First-principles data

## KLiNb2Se4 (P-3m1)
PBEsol results
atomic volume: 20 Å3/atom

## CSi2O6 (C2)
GW (G0W0@PBE) results
computed lowest direct band-gap energy E_dir: 9.186 eV

## Li2Si (R-3m), -2% [0001] uniaxial strain
MACE-MPA-0 (machine-learned potential) results
atomic volume: 17 Å3/atom

## LiZnNbO4 (P4122), +1% biaxial strain in the (100) plane
PBEsol results
atomic volume: 11 Å3/atom
observed: unstrained LiZnNbO4 (P4322): volume = 11.09 Å³/atom (diffraction)

## Ru2Pb3 (P-4c2)
PET-MAD-S 1.6 (machine-learned potential) results
remark: without LO-TO splitting
highest optical phonon frequency at Γ: 213 cm^-1

## Sc2AlP3 (P-6m2), at 10 GPa
LDA results
electronic DOS in a window of about ±0.2 eV centered on the Fermi energy: 0.196 states/eV per atom

## La2ScAlO6 (P4/mmm), at 4.5 gigapascals
MACE-MPA-0 (machine-learned potential) results
atomic volume: 12 Å3/atom

## MnPtNi2 (R-3m)
PET-OMat-S (machine-learned potential) results
remark: not the ground state
atomic volume: 13 Å3/atom

## GeSSe (P3m1)
LDA results
atomic volume: 20 Å3/atom

## WReS4 (P21/m), at 6 GPa
r2SCAN+rVV10 results
atomic volume: 17 Å3/atom

## calcium nitride hydride (P-6m2), at 6 gigapascals
r²SCAN results
harmonic mean of the directional hole effective masses: 1.368 m_e

## InPS4 (I-4), -1.5% equibiaxial strain in (100)
PBEsol results
energy difference ΔE with respect to the unstrained lattice: 1.567 meV/atom
mean in-plane stress σ_∥ (positive = tensile): -0.716 GPa

## BiAlO3 (R-3c)
HSE06@PBE results
computed lowest direct band-gap energy E_dir: 3.671 eV

## Cu2PF (R-3m), at 6 GPa
PET-MAD-S 1.6 (machine-learned potential) results
remark: doubtful: it relaxed to a cell whose proportions differ from the given one's by over 8%
atomic volume: 12 Å3/atom

## NbZr2O6 (Immm)
PBEsol+U results
computed VBM–CBM gap: 0.0 eV

## KIrMnAs2 (I-4m2)
PBEsol results
computed VBM–CBM gap: 0.0 eV